Simulation summary

PBE+D3 run on chalcopyrite CuAlS2 in I-42d finished: lattice constant a = 5.266 Å, lattice constant c = 10.442 Å [measured: a = 5.323 Å]
AM05 run on spinel FeCr2O4 finished: volume = 10.1 Å³ per atom [measured: volume 10.50 Å³/atom (diffraction)]
r2SCAN+D4 run on wolframite-type MgWO4 in P2/c (remark: the highest of several in any direction) finished: LO phonon at Γ = 928 cm⁻¹
RPBE run on ErBiW2O9 in Pnma finished: lattice constant a = 32.643 Å, lattice constant b = 5.743 Å, lattice constant c = 4.030 Å [measured: a = 32.112, b = 5.64, c = 3.958 Å (293 K, diffraction, on the paper's own axes)]